Calculated properties

| Formula | Symmetry | System | Functional | Remark | Result | experimental value |
|---|---|---|---|---|---|---|
| InVSe$_4$ | P2$_1$/c | +1% axial strain in the [010] direction | PBEsol | - | longest Se bond length in the first coordination shell 2.920 angstrom; average lateral strain -0.241 % | - |
| PaN | P6$_3$/mmc | - | PBEsol | doubtful | Fermi-surface average of v$_F$ 2.749 10⁵ m/s | - |
| LaSc | P4/mmm | under biaxial strain of -2% in the (001) plane | PBEsol | - | softest optical mode frequency at q = 0 (negative if unstable) 154.0 cm-1 | - |
| NiCu2Al3 | P4/mmm | - | PBE | doubtful: it relaxed to a cell whose proportions differ from the given one's by over 8% | atomic volume 12.9 A^3/atom | - |
| Nb$_4$TaVC$_2$N$_4$ | Cm | +2% axial strain in the [100] direction | LDA | - | DOS within ~0.4 eV of E$_F$ 0.494 states/eV per atom | - |
| LuAsSe2Te2 | P-6m2 | on the lattice of ScAsSe2Te2 | r2SCAN | - | calculated energy band gap 0.00 eV | - |
| NbWS3Se | P3m1 | -2% biaxial strain in the (0001) plane | PBE+D3(BJ) | - | out-of-plane strain ε$_⊥$ for the (0001) orientation 0.681 % | - |
| MnS | Cmc2$_1$ | - | PBE | - | maximum site-projected spin moment 4.039 μB | MnS (α, Fm-3m): ordered moment = 5 μB (for Mn, low temperature, neutron diffraction) |
| Sc2GaAlN4 | Imm2 | +1.5% uniaxial strain along [010] | r2SCAN | - | m$_h$* (harmonic average over directions) 0.362 m₀ | - |
| rutile TiO$_2$ | - | - | GFN1-xTB (tight binding) | - | atomic volume 9.3 A^3/atom | volume = 10.39 Å³/atom (diffraction) |
| NiO | R-3m | under biaxial strain of -2.4% in the (11-20) plane | MACE-MPA-0 (machine-learned potential) | - | atomic volume 9.3 A^3/atom | unstrained NiO (Fm-3m): volume = 9.08 Å³/atom (diffraction) |
| α-LiBO$_2$ | - | at 6 gigapascals | PW91 | - | atomic volume 8.1 A^3/atom | LiBO2 (P21/c) at ambient pressure: volume = 9.26 Å³/atom (diffraction) |
| NbWTe4 | P-6m2 | - | LDA | - | DOS within ~0.2 eV of E$_F$ 0.586 states/eV per atom | - |
| In$_4$Al$_2$As$_3$Sb$_3$ | P3m1 | +0.8% axial strain in the [11-20] direction | PET-OMat-S (machine-learned potential) | - | strain energy 0.348 meV atom⁻¹; uniaxial stress (tension positive) 0.473 GPa | - |
| HfMoS$_4$ | Pm | - | PBE+D3(BJ) | - | atomic volume 18.8 A^3/atom | - |
| ordered InAs$_{0.625}$Sb$_{0.375}$ | Pm | under biaxial strain of -1.5% in the (100) plane | PBE | - | longest In bond length in the first coordination shell 2.868 angstrom; out-of-plane strain ε$_⊥$ for the (100) orientation 1.042 % | - |
| PdCo$_2$ | P-3m1 | - | PET-OMat-S (machine-learned potential) | - | softest optical mode frequency at q = 0 (negative if unstable) 89.67 cm-1 | - |
| LaAuGe | P63mc | - | r2SCAN | - | formation energy from the elements -0.99 eV per atom | - |
| WAs | P6$_3$mc | - | rev-vdW-DF2 | - | atomic volume 17.4 A^3/atom | - |
| K$_3$MoF$_6$ | Fm-3m | - | r2SCAN | - | atomic volume 18.2 A^3/atom | - |
| BaTiO3 | Amm2 | +3% uniaxial strain along [010] | SevenNet-0 (machine-learned potential) | - | strain energy 4.587 meV atom⁻¹; uniaxial stress (tension positive) 3.380 GPa | - |
| insoluble anhydrite (CaSO$_4$) | - | -1.6% axial strain in the [100] direction | r2SCAN | - | m$_h$* (harmonic average over directions) 3.276 m₀; strain energy 1.757 meV atom⁻¹; uniaxial stress (tension positive) -2.361 GPa | - |
| ordered MoSe$_{1.5}$Te$_{0.5}$ | P3m1 | under biaxial strain of +0.8% in the (0001) plane | rev-vdW-DF2 | - | out-of-plane strain ε$_⊥$ for the (0001) orientation -0.408 % | - |
| orthorhombic MnNiGe | Pnma | +1.2% axial strain in the [010] direction | PBE | doubtful | uniaxial stress (tension positive) 1.283 GPa | - |